Computed values

compound	space group	system	theory	remark	calculated E_gap [eV]	measured
niobium molybdenum sulfide (NbMo3S8)	Cm, No. 8	-	HSE06+D3(BJ)	-	0.00	-
Ti3Ir2Pt	P4/mmm	-	rev-vdW-DF2	-	0.00	-
iron ruthenium boride (Fe2RuB3)	R32, No. 155	-	r²SCAN	-	0.00	-
CaBe2N2	I4/mcm	-	TASK	-	3.63	-
FePt5Zn4 intermetallic	P4/mmm, No. 123	(101) face, 11.1 Å film	HSE12	-	0.00	-
indium aluminum antimonide (In2AlSb3)	Imm2, No. 44	-	r²SCAN	-	0.63	-
magnesium lead sulfide (MgPb3S4)	R-3m, No. 166	(11-20) face, 8.1 Å film	GGA-PBEsol	-	1.59	-
magnesium titanium oxide (MgTi4O8)	F-43m, No. 216	(001) face, 12.6 Å film	HSE	-	0.00	-
Ag3PSe4	Pmn2_1, No. 31	-	GW (G₀W₀@r2SCAN)	-	1.38	-
Ta8Ag intermetallic	I4/mmm, No. 139	(110) face, 13.6 Å film	HSE	-	0.00	-
Ti2Nb2CN3	C2/m, No. 12	-	HSE	-	0.00	-
Ti2CoNi3Al10 intermetallic	Amm2, No. 38	-	GGA-PBEsol	-	0.00	-
SrInClBr2	P21/m	-	HSE	-	3.75	-
bismuth gallium oxide (BiGaO3)	P2_1/c, No. 14	(001) face, 3.8 Å film	HISS+SOC	-	5.00	-
La4AgZn2Al	R-3m	(10-10) surface, 4.6 Å film	HSE	-	0.00	-
V4Ni2P3	-	(010) film, about 10 Å thick ({10-10} on the underlying hexagonal axes)	HSEsol	-	0.00	-
lead tin sulfide (Pb2SnS3)	Immm, No. 71	-	TPSS	-	0.00	-
strontium tantalum oxide (Sr3Ta2O8)	R-3m, No. 166	-	HSE	-	5.75	-
Ca2Mg2SiGe	Imma, No. 74	-	GW (G₀W₀@HSE06)	doubtful	0.63	-
Al2SnSi3O11	P1, No. 1	-	HSE06+D3(BJ)	-	4.20	-
zirconium titanium gallium carbide (Zr2TiGaC)	Cmcm, No. 63	-	TM	-	0.00	-
cesium copper bromide (CsCuBr3)	I4/mmm, No. 139	(100) face, 11.0 Å film	HSE	-	0.53	bulk CsCuBr3 (orthorhombic, face-sharing octahedral dimers, C2221): band gap = 1.8 eV (powder, 300 K, diffuse reflectance UV-Vis)
Ti3VMn4 intermetallic	P4/mmm, No. 123	-	HSE	-	0.00	-
MgLaGa2Al intermetallic	I-4m2, No. 119	-	HSE	-	0.00	-
Cd2ZnS2Te	P3m1, No. 156	(11-20) face, 10.4 Å film	HSE03+SOC	-	1.59	-
Sc3Ru2Ir	P-3m1	(10-10) surface, 11.7 Å film	HSEsol	-	0.00	-
scheelite-type LuVO4	I4_1/a, No. 88	-	HSE	-	4.33	LuVO4 (I41/amd): band gap = 3.8 eV (single crystal)
Gd2B3C2	Cmmm, No. 65	(100) face, 8.5 Å film	HSE	-	0.00	-
barium tin telluride (BaSn5Te6)	C2/m, No. 12	(010) face, 20.4 Å film	GGA-PBEsol	-	0.32	-
SrAuCuGe2	I-4m2	-	mBEEF	-	0.00	-
zirconium nickel silicide (ZrNiSi)	P4/nmm, No. 129	(001) face, 12.7 Å film	r2SCAN+rVV10	-	0.00	-
SbGaSe2Te	Pm, No. 6	-	rev-vdW-DF2	-	0.42	-